Computed values

r²SCAN gives CaLa7Zn2 (Amm2) a volume of 34 Å³ per atom.
LDA gives monoclinic BaBiO₆SrTa (Cm, monoclinic) a volume of 15 Å³ per atom.
TM predicts that cubic O₆RuSr₂Ti (Fm3̄m, cubic) has a volume of 12 Å³ per atom.
LDA predicts that B3P2Sb (Imm2) has a volume of 13 Å³ per atom.
r²SCAN predicts that monoclinic GeHfO₈Zr₂ (C2/m, monoclinic) has a volume of 12 Å³ per atom.
AM05 predicts that La4Hg3Zn (P4/mmm) (at 8 GPa) has a volume of 25 Å³ per atom.
r²SCAN gives tetragonal GaRhTiZn (I4̄m2, tetragonal) a volume of 14 Å³ per atom.
LDA predicts that MoNi4 (I4/m) (-3% biaxial strain in the (001) plane) has a volume of 11 Å³ per atom. As measured, unstrained MoNi4 (I4/m) has a volume of 11.66 Å³/atom (diffraction).